Y3FeIn5 (P-62m); DFT (PBEsol) (remark: not the ground state); net magnetization: 0.16 Bohr magnetons per atom
Ba3ZnS4 (R-3c); SG4; cell volume per atom: 27.9 Å³ per atom
Ni-Ag compound NiAg₃ (P4/nmm, tetragonal); PET-OMat-S (machine-learned potential); modulus of rigidity (Hill average): 30.93 GPa; E_VRH: 84.13 GPa; C11: 140.9 GPa; C12: 69.82 GPa; C13: 90.67 GPa; C33: 116.8 GPa
tin oxide Sn₃O₄ (P2₁/c, monoclinic), (100) biaxial strain, ε = +3%; HSEsol; computed bandgap: 2.58 eV [experiment: Sn3O4 (P21/c): band gap 2.46 eV (powder, nanostructure, UV-vis diffuse reflectance)]